Computed values

GGA-PBEsol run on Ag3Y2Ba [#123] finished: bulk resistivity at room temperature = 28 micro-ohm cm
PET-MAD-S 1.6 (machine-learned potential) run on Ca3GeO [#74] finished: Γ-point frequency of the computational cell's topmost phonon branch = 390.2 cm^-1
r2SCAN meta-GGA run on Zr4C3O [#65] finished: theoretical electronic band gap = 0.0 eV
RS-DDH run on K2Na2SeTe [P4mm] finished: theoretical electronic band gap = 3.5 eV
r2SCAN meta-GGA run on CuAuZr [#187] finished: bulk resistivity at room temperature = 31 micro-ohm cm
rev-vdW-DF2 run on ordered Sr0.75Ba0.25S [#221] finished: me* = 0.43 mₑ
PET-OMat-S (machine-learned potential) run on IrPt2Ag [Pmmm] finished: compression modulus = 202 GPa
r2SCAN meta-GGA run on In2AlLaO6 [#148] finished: frequency of the lowest Γ-point optical mode (negative values denote imaginary frequencies) = 103.7 cm^-1, relative permittivity εr (electronic contribution, averaged over directions) = 3.748, long-wavelength refractive index n∞ averaged over polarisation directions = 1.936
GGA-PBEsol run on ZrCdNa2O4 [#82] finished: C33 = 66.99 GPa, C44 = 30.86 GPa, ν (Hill average) = 0.361, longitudinal acoustic velocity (polycrystalline average) = 4.564 km/s, speed of sound (shear waves, polycrystal) = 2.128 km/s, θD from the mean sound velocity = 282.9 K
r2SCAN meta-GGA run on RhBa4AsCl2 [#10] finished: ΔHf = -1.6 eV per atom
r2SCAN meta-GGA run on SnCdPAs [#24], +1% biaxial strain in the (100) plane finished: cell volume per atom = 27 Å3/atom
HSEsol run on Cu4SnGeS6 [Cm], +1% biaxial strain in the (100) plane finished: theoretical electronic band gap = 0.5 eV
GFN1-xTB (tight binding) run on ordered AlP0.4As0.6 [#119] finished: GH = 31.56 GPa, VRH Young's modulus = 82.12 GPa, C11 = 118.7 GPa, C12 = 32.09 GPa, C13 = 55.33 GPa, C33 = 96.10 GPa
r2SCANh run on gamma-Sr2GeSe4, -0.75% biaxial strain in the (001) plane finished: theoretical direct band gap = 2.714 eV [experimental value: unstrained Sr2GeSe4 (Ama2): band gap = 2.0 eV (optical)]
r2SCANh run on In2CaO4 [#63] finished: cell volume per atom = 13 Å3/atom
LC-ωPBE run on ordered FrTlI1.5Br0.5 [#6], +2% uniaxial strain along [001], other dimensions held finished: theoretical electronic band gap = 8.3 eV
HSE06 hybrid DFT run on Ta2CoAl3 [R-3m], +1% uniaxial strain along [11-20], other dimensions held finished: density of states within about 0.2 eV of the Fermi energy = 0.552 states/eV per atom, strain energy = 1.362 meV atom⁻¹, uniaxial normal stress (compression negative) = 2.972 GPa
GGA-PBEsol run on GaMo2C [#166], on the lattice of Cr2GaC (remark: doubtful: it relaxed to a cell whose proportions differ from the given one's by over 8%; without LO-TO splitting) finished: highest Γ-point phonon frequency = 805 cm^-1
GGA-PBEsol run on NiLaB2 [#38] finished: density of states within about 0.4 eV of the Fermi energy = 0.587 states/eV per atom, GH = 48.79 GPa, VRH Young's modulus = 129.2 GPa, Γ-point frequency of the computational cell's topmost phonon branch = 999.0 cm^-1, ν (Hill average) = 0.324, longitudinal acoustic velocity (polycrystalline average) = 5.554 km/s
MACE-MPA-0 (machine-learned potential) run on L12 InNi3, +2.4% uniaxial strain along [001] finished: cell volume per atom = 13 Å3/atom
r2SCAN+rVV10 run on Sr2MnZnO2S2 [Cm] finished: net magnetization = 0.0 μB per atom
mBJ run on MgGeN2 [#160] (remark: doubtful) finished: harmonic mean of the directional hole effective masses = 0.909 mₑ
r2SCAN meta-GGA run on ZnBaO2 [#152], -3.6% uniaxial strain along [0001], other dimensions held finished: theoretical electronic band gap = 3.1 eV
r2SCAN meta-GGA run on Cu4NiZr [#216], on the lattice of ZrAuCu4 finished: bulk resistivity at room temperature = 30 micro-ohm cm